At the SevenNet-0 (machine-learned potential) level, InGaAlSb3 (Cm) (+3% uniaxial strain along [001], other dimensions held) shows an energy relative to the unstrained cell of 4.956 meV/atom and a uniaxial stress, positive in tension of 1.615 GPa.

At the DFT-PBEsol level, Sc2HfNiCu2Al3 (Amm2) shows a density of states within about 0.4 eV of the Fermi level of 0.539 states/eV per atom.

At the BEEF-vdW level, Co7Au (Fm-3m) shows a net moment of 1.5 μB/atom.

According to DFT-PBEsol, CdGa2O4 (R3m) has an elastic constant C33 of 282.9 GPa, an elastic constant C44 of 44.42 GPa, a Poisson's ratio (Hill average) of 0.359, a longitudinal speed of sound in a polycrystal of 6.034 km/s, a transverse speed of sound in a polycrystal of 2.830 km/s and an elastic Debye temperature of 420.8 K.

At the DFT-PBEsol level, Cd2SiGeO6 (R-3) (R-3 order with 100% unlike pairs) shows a calculated band gap of 2.0 eV.

At the DFT-r2SCAN level, LaNi2Ga (P6_3/mmc) shows an elastic constant C33 of 124.1 GPa, an elastic constant C44 of 21.19 GPa, a Poisson's ratio (Hill average) of 0.334, a longitudinal speed of sound in a polycrystal of 4.305 km/s, a transverse speed of sound in a polycrystal of 2.149 km/s and an elastic Debye temperature of 272.9 K.

According to optB88-vdW, TiFeGe (P6_3/mmc) has a density of states within about 0.2 eV of the Fermi level of 0.860 states/eV per atom.

At the DFT-HSE06 level, Y3O4At (P4/mmm) (on the lattice of La3O4At) shows a calculated smallest direct gap of 2.894 eV and a median energy of the optical transitions of 8.078 eV.

At the DFT-PBEsol level, V2FePt9 (P4/mmm) shows a bulk modulus of 268 GPa.

At the DFT-HSE06 level, YNi2B2 (Fddd) shows a volume of 12 Å³/atom.

At the AM05 level, Ti3Ni4Ge2Si2 (Immm) shows a density of states within about 0.4 eV of the Fermi level of 0.566 states/eV per atom.

At the DFT-r2SCAN level, PtCoO2 (R-3m) (+3% uniaxial strain along [0001], other dimensions held) shows a density of states within about 0.2 eV of the Fermi level of 0.213 states/eV per atom, a mean Fermi velocity of 5.110 10⁵ m/s, an energy relative to the unstrained cell of 18.68 meV/atom and a uniaxial stress, positive in tension of 18.87 GPa.

According to vdW-DF-cx, CoNi2Se4 (C2/m) (-0.5% biaxial strain in the (010) plane) has a calculated band gap of 0.0 eV.

Experiment gives CClN (Pmmn) at ambient pressure a highest zone-centre phonon of 2210 cm⁻¹ (polycrystal, 78 K, Raman). According to optB88-vdW, CClN (Pmmn) (at 1.5 GPa) (remark: without LO-TO splitting) has a top optical phonon of 2234 cm-1.

At the DFT-r2SCAN level, RuNi2Al3 (P-3m1) shows a volume of 12 Å³/atom.

According to SevenNet-l3i5 (machine-learned potential), FeCoNi2 (Pmmm) has an energy of formation of -0.1 eV/atom.

At the DFT-PBEsol level, Ti2Fe2Rh2ZnAl (P-4m2) (remark: without LO-TO splitting) shows a top optical phonon of 364 cm-1.

At the optPBE-vdW level, Cu2MnSiS3Se (Cm) (at 5 GPa) shows a volume of 19 Å³/atom.

According to optPBE-vdW, NiPtAuZn (P4/mmm) (no spin) has a density of states within about 0.4 eV of the Fermi level of 0.990 states/eV per atom and an energy relative to the ferromagnetic start of 4.05 meV per Ni atom.

According to MACE-MPA-0 (machine-learned potential), Fe7InN2 (P4/mmm) has a volume of 11 Å³/atom.

At the PET-OMat-S (machine-learned potential) level, Ag7Au2Sn3 (P3m1) (remark: without LO-TO splitting) shows a top optical phonon of 146 cm-1.

At the DFT-r2SCAN level, CsKNa2Mg4P4 (I4mm) shows an energy of formation of -0.7 eV/atom.

At the DFT-HSE06 level, Li9NTe3 (Pm-3m) shows a calculated band gap of 2.7 eV.

According to DFT-HSE06, Cu2ZnGeS4 (Ama2) (-1% biaxial strain in the (001) plane) has a longest distance from Ge to its first shell of neighbours of 2.281 Å and a strain normal to the (001) plane of 0.914 %.

At the r²SCAN+D3(BJ)-ATM level, Y4Ag4Se3STe4 (Pm) (+3.6% shear strain between [001] and [010]) shows a mean electron mass of 0.56 m_e.

According to DFT-HSE06, Li5HF4 (R-3m) has a calculated band gap of 6.5 eV.

At the r²SCAN+rVV10 level, Hf3TiC2Te2 (P-3m1) shows a density of states within about 0.4 eV of the Fermi level of 0.254 states/eV per atom.

At the rVV10 level, C6H3F3 (C2/c) (at 1.5 GPa) (remark: doubtful) shows a hole mass (harmonic mean over directions) of 3.381 m_e.

According to r²SCANh, Sr2NF (Fd-3m) has a calculated band gap of 2.4 eV.

At the r²SCAN+D3(BJ) level, Sb2PTe3 (Cm) (+1% uniaxial strain along [001], other dimensions held) shows an energy relative to the unstrained cell of 0.553 meV/atom and a uniaxial stress, positive in tension of 0.567 GPa.

According to DFT-r2SCAN, V2Pt3Zn (P4/mmm) (-1.6% biaxial strain in the (110) plane) has a strain normal to the (110) plane of 1.705 %.

At the r²SCANh level, KNa4Cl5 (Immm) shows a calculated smallest direct gap of 6.397 eV.